DFT results

According to MACE-MPA-0 (machine-learned potential), LaAuInGe2 (space group I-4m2) has a V/N of 22.7 Å³/atom.
According to HSE06, chalcopyrite zinc tin arsenide has a V/N of 25.5 Å³/atom. Experiment gives it a volume of 25.04 Å³/atom (diffraction).
According to PET-MAD-S 1.6 (machine-learned potential), YLuV2Se8 (space group I-4) (-0.75% biaxial strain in the (001) plane) has a V/N of 24.5 Å³/atom.
At the PBEsol level, Mn3Pt (space group P4mm) (remark: not the ground state) shows a V/N of 12.2 Å³/atom. In the lab, Mn3Pt (Pm-3m) shows a volume of 14.08 Å³/atom (diffraction).
According to PET-OMAD-S (machine-learned potential), AlGaAsSb (space group Cc) has a V/N of 25.6 Å³/atom.
At the mBEEF level, nickel pyroarsenate (space group C2/m) (pressurized to 15 GPa) shows a V/N of 10.6 Å³/atom. Measurements on Ni2As2O7 (P1) at ambient pressure find a volume of 11.44 Å³/atom (295 K, diffraction).
According to BEEF-vdW, BeCu2Cl4 (space group I-42m) has a V/N of 21.5 Å³/atom.
At the r²SCAN level, 4H-germanium shows a V/N of 22.8 Å³/atom. Experimentally, Ge (Fd-3m) has a volume of 22.64 Å³/atom (298 K, diffraction).
At the HISS level, Mg4IrCu (space group I422) (pressurized to 5 GPa) shows a V/N of 17.0 Å³/atom.
According to LDA, L12 Pt3In (space group Pm-3m) has a V/N of 15.5 Å³/atom. In experiments on it, the volume is 15.86 Å³/atom (diffraction).
According to PBEsol, Zr2CuPdAl2 (space group C2/m) has a V/N of 16.3 Å³/atom.
According to HSE12s, VPd2 (space group Immm) (-2.4% uniaxial deformation along [001]) has a V/N of 13.9 Å³/atom. Experiment gives unstrained VPd2 (Immm) a volume of 14.18 Å³/atom (diffraction).
At the r²SCAN level, MnIn (space group Pm-3m) (remark: not the ground state) shows a V/N of 18.1 Å³/atom.
At the PBEsol level, MgBe5S2Te4 (space group P3m1) (-1.5% uniaxial deformation along [0001]) shows a V/N of 20.7 Å³/atom.
At the PET-OMat-S (machine-learned potential) level, MgHgSiGeAs4 (space group I-4) shows a V/N of 25.3 Å³/atom.
According to HSE03+SOC, BaRhAg2 (space group R-3m) has a V/N of 25.7 Å³/atom.
According to PBEsol, Ba2ScAgO4 (space group P4/mmm) has a V/N of 17.5 Å³/atom.
According to Stillinger-Weber (force field), Cd2HgSeTe2 (space group P3m1) has a V/N of 31.8 Å³/atom.
At the r²SCAN level, Cd5STe4 (space group R3m) shows a V/N of 33.2 Å³/atom.
According to r²SCAN, rock-salt zinc(II) selenide has a V/N of 18.8 Å³/atom. In the lab, ZnSe (F-43m) shows a volume of 22.76 Å³/atom (diffraction).
According to r²SCAN, Be2Hg2STe3 (space group Pmm2) (-3% biaxial strain in the (001) plane) has a V/N of 25.4 Å³/atom.
According to PBEsol, CsRb5C2O6F2 (space group Pm) has a V/N of 19.0 Å³/atom.
At the HISS+SOC level, Ag2HgSnS2Se2 (space group Fmm2) shows a V/N of 26.1 Å³/atom.
According to SevenNet-l3i5 (machine-learned potential), Nb5Rh (space group P2/m) has a V/N of 17.7 Å³/atom.